First-principles data

CaSnSiO<sub>5</sub> (C2/c); SevenNet-0 (machine-learned potential); volume 12.7 Å³/atom [measured: volume 12.13 Å³/atom (300 K, diffraction)]
ordered BeSe<sub>0.75</sub>S<sub>0.25</sub> (P-43m); LDA; volume 15.8 Å³/atom
HfTiGe<sub>2</sub>Si<sub>2</sub> (F222); PBE; volume 16.3 Å³/atom
CsPbBr<sub>2</sub>Cl (P4/mmm); r2SCAN+D3(BJ); volume 39.5 Å³/atom